Calculated properties

| Formula | Space group | System | Theory | Remark | Result | expt. |
|---|---|---|---|---|---|---|
| monoclinic HfPtS₄ | No. 10 | 2D sheet, 1L | PBE+D3(BJ) | doubtful: the cell's symmetry or starting geometry may have kept it from a lower structure | mh* (harmonic average over directions) 0.695 m_e | - |
| monoclinic Eu₃Zn₆As₄P₂ | No. 12 | - | PBE+D3(BJ)+U | doubtful: it includes the strain energy of another functional's geometry | ΔE_mix vs. P3̄m1 EuZn₂P₂ and P3̄m1 EuZn₂As₂ 2.612 meV/atom | - |
| Ga3AlAs4 | Cm | (010) surface, 4.1 Å film | PBE | - | electron affinity χ 3.67 eV | - |
| Sr4Ti3O10 | I4/mmm | N substituting for O (site 1 of 4), 10% N | PBEsol | doubtful | computed width of the largest electronic gap close to EF 0.783 eV | Sr4Ti3O10 (I4/mmm): band gap 3.39 eV (film, 49.3 nm, in the basal plane, ellipsometry and reflectivity) |
| (010)-oriented orthorhombic CoNiGeSi surface | No. 26 | 5.8 Å thick film | r2SCAN | - | surface energy per unit area 2.30 J/m^2 | - |
| In2AlSb3 | I-4m2 | (100) surface, 6.8 Å film | PBEsol | - | electron affinity χ 4.66 eV | - |
| orthorhombic Sc₃AlN₄ | No. 47 | neutral Sc-on-Al antisite defect, +0.75% biaxial strain in the (100) plane (cubic {110}), 32-atom supercell, referenced to the pure elements | PBEsol | - | formation enthalpy -1.92 eV | - |
| NbSi | Fm-3m | - | PBE | - | volume 17.0 Å³ per atom | - |
| cubic elemental iron (Fe) | No. 225 | (001) facet, 8.5 Å thick film | PBEsol | doubtful | surface energy per unit area 3.85 J/m^2 | Fe (Im-3m): mean surface energy 2 J/m² (rounded value) |
| LaAlTa2O8 | Cm | - | MACE-MPA-0 (machine-learned potential) | - | Hill shear modulus 24.57 GPa; VRH-averaged elastic modulus E 69.12 GPa; Γ-point frequency of the computational cell's topmost phonon branch 881.0 1/cm; Poisson's ratio (Voigt–Reuss–Hill average) 0.407; longitudinal sound velocity vl (polycrystalline) 5.048 km/s; vt (polycrystal) 2.003 km/s | - |
| monoclinic HfZrS₄ | No. 10 | 2D sheet, 3-layer | PBE+D3(BJ) | - | electron affinity χ 5.35 eV | - |
| trigonal YAl₂Ge₂ | No. 164 | - | r2SCAN | - | unit-cell edge length a 4.223 Å; unit-cell parameter c 6.666 Å | a = 4.205, c = 6.699 Å (diffraction) |